DFT-PBEsol gives WTi<sub>3</sub>O<sub>8</sub> (space group Immm) (remark: doubtful) a volume of 10.6 Å³ per atom.
rev-vdW-DF2 gives VS2H (space group R3m) a volume of 13.1 Å³ per atom.
When CoTeMoO6 (P21212) is measured, the volume is 12.94 Å³/atom (150 K, diffraction). rVV10 predicts that CoTeMoO<sub>6</sub> (space group P2<sub>1</sub>2<sub>1</sub>2) (remark: not the ground state) has a volume of 13.3 Å³ per atom.
DFT-PBEsol predicts that Mg<sub>4</sub>SnTeSe<sub>4</sub> (space group Cm) has a volume of 28.6 Å³ per atom.
DFT-PBEsol gives TiAl5 (space group Cmmm) a volume of 15.8 Å³ per atom.
hybrid DFT (HSE06) predicts that Ti<sub>2</sub>MoC<sub>2</sub>N (space group Imm2) has a volume of 9.8 Å³ per atom.
DFT-PBEsol gives RbKCaH4 (space group I4mm) a volume of 19.8 Å³ per atom.
MACE-MPA-0 (machine-learned potential) predicts that PbSnSe<sub>3</sub> (space group C2) has a volume of 32.2 Å³ per atom.